DFT results

compound & space group & case & theory & remark & result & experiment \\
\hline
VHoO$_3$ & No. 62 & - & r²SCAN+DMFT at 600 K, paramagnetic & 4f moments left out & largest instantaneous local moment along one axis by DMFT 2.11 μB; paramagnet's largest lasting local moment along one axis by DMFT 1.91 μB & - \\
Rb2GeTeO6 & Imma & - & r²SCAN & - & bulk modulus 129 GPa & - \\
TiZrC & No. 59 & (0 0 1) face & r²SCAN & - & work function 3.24 eV & - \\
PbTh$_{2}$N$_{2}$ & I4/mmm & - & r²SCAN & - & bulk modulus 57 GPa & - \\
Ho2GaSi & P21/m & (10-1) surface & r²SCAN & - & surface energy 1.01 J/m² & - \\
FeMn$_2$ & No. 139 & - & r²SCAN & not an altermagnet & spin polarisation of a current along its best direction 0.00 %; largest altermagnetic splitting 0.00 eV; mean altermagnetic splitting 0.000 eV & - \\
Bi$_2$La$_2$Ca & No. 127 & - & r²SCAN & - & density 7.13 g/cm³; energy above competing phases 9 meV/atom; cohesive energy 3.98 eV/atom; states at Fermi level 0.29 per eV per atom & - \\
magnesium metaborate & No. 60 & - & diffusion Monte Carlo on cohesion (with LDA's fixed nodes) & - & cohesive energy by diffusion Monte Carlo 6.25 eV per atom & - \\
Al$_3$PtSc$_3$Si$_2$ & No. 189 & - & r²SCAN & - & net magnetic moment 0.00 μB per atom & - \\
SrBa$_3$O$_4$ & No. 221 & (1 0 0) face & r²SCAN & - & surface energy 0.41 J/m² & - \\
SnTi$_4$ & No. 74 & (1 2 1) face & r²SCAN & - & surface energy 1.75 J/m² & - \\
cadmium tetraphosphide & No. 14 & - & HSE06 & - & calculated band gap 1.03 eV & band gap = 1.15 eV (monoclinic, polycrystal, thermal gap from electrical measurements, resistivity and Hall constant) \\
orthorhombic calcium hafnium oxide & - & - & an optimally tuned hybrid with spin-orbit coupling & - & calculated band gap 6.98 eV & - \\
PbMn$_2$ & No. 63 & - & r²SCAN & - & shear modulus 15 GPa; Young's modulus 42 GPa & - \\
D019 GaFe$_3$ & No. 194 & - & r²SCAN & - & formation energy -0.09 eV per atom & - \\
α-lanthanum carbide & - & - & r²SCAN & - & volume 17.1 Å³ per atom & volume = 16.95 Å³/atom (diffraction) \\
B20 RuGe & P213 & (110) surface & r²SCAN & - & surface energy 1.81 J/m² & - \\
AlPt$_2$Pa & No. 194 & - & r²SCAN & - & shear modulus 60 GPa; Young's modulus 162 GPa & - \\
Ir$_2$CoCr & No. 59 & - & r²SCAN & - & formation energy -0.14 eV per atom & - \\
Cr3Mn3Ni16Si7 & R3m & - & r²SCAN & - & formation energy -0.47 eV per atom & - \\
NbErSi & No. 139 & - & r²SCAN & 4f moments left out & net magnetic moment 0.00 μB per atom & - \\
tetraphosphorus hexasulfide & No. 11 & - & r²SCAN+D4 & - & shear modulus 7 GPa; Young's modulus 17 GPa & - \\
Ba2NBr & R-3m & - & r²SCAN & - & formation energy -1.45 eV per atom & - \\
Nb$_2$LiO$_5$ & No. 9 & - & r²SCAN & - & volume 11.6 Å³ per atom & - \\
MgAg$_2$GeTe$_4$ & No. 82 & - & HSE06 & - & calculated band gap 1.09 eV & - \\
selenium monoiodide & No. 41 & - & r²SCAN+rVV10 & - & volume 34.5 Å³ per atom & - \\
CaCu3Ge4O12 & Im-3 & - & r²SCAN+U & - & formation energy -1.74 eV per atom & - \\
AgCu2AsS4 & I-42m & - & r²SCAN & - & volume 19.4 Å³ per atom & - \\
FeNb & No. 166 & - & r²SCAN & - & density 8.37 g/cm³; energy above competing phases 5 meV/atom; cohesive energy 5.57 eV/atom; states at Fermi level 0.76 per eV per atom & - \\
HgSO$_4$·H$_2$O & No. 33 & (0 1 0) face & r²SCAN+rVV10 & - & surface energy 0.43 J/m² & - \\
Os$_2$Nd$_2$Ce & No. 71 & - & r²SCAN & - & shear modulus 33 GPa; Young's modulus 89 GPa & - \\
TiErP & No. 129 & - & r²SCAN & 4f moments left out; the magnetic order is undecided & largest atomic moment 0.14 μB; magnetisation 0.11 T; size of the spin polarisation at Fermi level 7 % & - \\